DFT results

o-Fe3B by r2SCAN => max. atomic moment 2.67 Bohr magnetons, saturation magnetization 2.10 T, magnitude of the spin polarization at the Fermi level 22 %, energy gain of the FM state over the most stable alternative spin configuration 220 meV per magnetic atom [observed: Fe3B (tetragonal, I-4): saturation magnetisation = 1.62 T (298 K)]
La7B (Pmm2, No. 25) by r2SCAN (remark: the magnetic order is undecided) => max. atomic moment 0.33 Bohr magnetons, saturation magnetization 0.00 T, magnitude of the spin polarization at the Fermi level 2 %, energy gain of the FM state over the most stable alternative spin configuration -157 meV per magnetic atom
MgZn4VO6 (C2/m, No. 12) by r2SCAN+U (remark: the magnetic order is undecided) => max. atomic moment 2.27 Bohr magnetons, saturation magnetization 0.00 T, energy gain of the FM state over the most stable alternative spin configuration -1 meV per magnetic atom
FeWBr3Cl3 (Cc, No. 9) by r2SCAN+U+rVV10 => max. atomic moment 3.60 Bohr magnetons, saturation magnetization 0.00 T, energy gain of the FM state over the most stable alternative spin configuration -9 meV per magnetic atom
U3N5 (P6_3/mmc, No. 194) by r2SCAN => max. atomic moment 1.06 Bohr magnetons, saturation magnetization 0.33 T, magnitude of the spin polarization at the Fermi level 100 %, energy gain of the FM state over the most stable alternative spin configuration 5 meV per magnetic atom
Y12Fe2Ni2GaPb (Immm, No. 71) by r2SCAN => max. atomic moment 2.13 Bohr magnetons, saturation magnetization 0.00 T, magnitude of the spin polarization at the Fermi level 0.00 %, energy gain of the FM state over the most stable alternative spin configuration -12 meV per magnetic atom
CaCuO2 (C2/m, No. 12) by HSE06 => max. atomic moment 0.72 Bohr magnetons, saturation magnetization 0.00 T, energy gain of the FM state over the most stable alternative spin configuration -1 meV per magnetic atom [observed: CaCuO2 (P4/mmm): ordered moment = 0.51 μB (for Cu)]
Ti2TcO6 (P2/m, No. 10) by r2SCAN => max. atomic moment 1.55 Bohr magnetons, saturation magnetization 0.00 T, energy gain of the FM state over the most stable alternative spin configuration -167.1 meV per magnetic atom
Ba2La2NiAs4 (P63/mmc) by r2SCAN (remark: the magnetic order is undecided) => max. atomic moment 0.56 Bohr magnetons, saturation magnetization 0.04 T, magnitude of the spin polarization at the Fermi level 24 %, energy gain of the FM state over the most stable alternative spin configuration 0.0 meV per magnetic atom
SrInRuO5 (P2_12_12_1, No. 19) by r2SCAN => max. atomic moment 1.42 Bohr magnetons, saturation magnetization 0.00 T, energy gain of the FM state over the most stable alternative spin configuration -40.4 meV per magnetic atom
Li5Fe3Ti2O10 (P1, No. 1) by r2SCAN+U => max. atomic moment 3.94 Bohr magnetons, saturation magnetization 0.00 T, energy gain of the FM state over the most stable alternative spin configuration -21 meV per magnetic atom
Cr4MnFe2 (I4/mmm, No. 139) by r2SCAN => max. atomic moment 2.98 Bohr magnetons, saturation magnetization 0.00 T, magnitude of the spin polarization at the Fermi level 0.00 %
Mn(NH2)2 (I-42d) by r2SCAN+rVV10 => max. atomic moment 3.96 Bohr magnetons, saturation magnetization 0.00 T, energy gain of the FM state over the most stable alternative spin configuration -119 meV per magnetic atom
SrMn2PtTe6 (C2/m, No. 12) by r2SCAN (remark: the magnetic order is undecided) => max. atomic moment 4.23 Bohr magnetons, saturation magnetization 0.00 T, magnitude of the spin polarization at the Fermi level 0.00 %, energy gain of the FM state over the most stable alternative spin configuration -10 meV per magnetic atom
Mn2SiO6 (P4_2/mnm, No. 136) by HSE06 => max. atomic moment 2.52 Bohr magnetons, saturation magnetization 0.00 T, energy gain of the FM state over the most stable alternative spin configuration -29 meV per magnetic atom
Co2TaAl (Fm-3m, No. 225) by r2SCAN+rVV10 => max. atomic moment 1.17 Bohr magnetons, saturation magnetization 0.45 T, magnitude of the spin polarization at the Fermi level 100 %, energy gain of the FM state over the most stable alternative spin configuration 133 meV per magnetic atom [observed: ordered moment = 0.75 μB (for Co), saturation moment per atom = 0.375 μB (L2_1)]
Ag2ScRuO5 (P1, No. 1) by r2SCAN => max. atomic moment 1.29 Bohr magnetons, saturation magnetization 0.00 T, magnitude of the spin polarization at the Fermi level 44 %, energy gain of the FM state over the most stable alternative spin configuration -161 meV per magnetic atom
PdCrSe3 (P-31m, No. 162) by r2SCAN+rVV10 (remark: the magnetic order is undecided) => max. atomic moment 3.05 Bohr magnetons, saturation magnetization 0.06 T, magnitude of the spin polarization at the Fermi level 23 %, energy gain of the FM state over the most stable alternative spin configuration -108 meV per magnetic atom
Cu5RuO4 (P-1) by r2SCAN => max. atomic moment 0.57 Bohr magnetons, saturation magnetization 0.00 T, magnitude of the spin polarization at the Fermi level 40 %
YCr2Si2C (P4/mmm, No. 123) by PBEsol (remark: the magnetic order is undecided) => max. atomic moment 0.44 Bohr magnetons, saturation magnetization 0.15 T, magnitude of the spin polarization at the Fermi level 33 %, energy gain of the FM state over the most stable alternative spin configuration 3 meV per magnetic atom
Cu7MgO8 (P-1, No. 2) by r2SCAN+U+rVV10 (remark: the magnetic order is undecided) => max. atomic moment 0.67 Bohr magnetons, saturation magnetization 0.07 T, energy gain of the FM state over the most stable alternative spin configuration -60.1 meV per magnetic atom
Sc2Re (Fd-3m) by r2SCAN (remark: the magnetic order is undecided) => max. atomic moment 0.05 Bohr magnetons, saturation magnetization 0.02 T, magnitude of the spin polarization at the Fermi level 14 %, energy gain of the FM state over the most stable alternative spin configuration 2 meV per magnetic atom
CuCoScF7 (P2_1/c, No. 14) by r2SCAN+U (remark: the magnetic order is undecided) => max. atomic moment 2.60 Bohr magnetons, saturation magnetization 0.19 T, energy gain of the FM state over the most stable alternative spin configuration -9 meV per magnetic atom
Ca3Ru (P-3m1, No. 164) by r2SCAN => max. atomic moment 0.06 Bohr magnetons, saturation magnetization 0.00 T, magnitude of the spin polarization at the Fermi level 0.00 %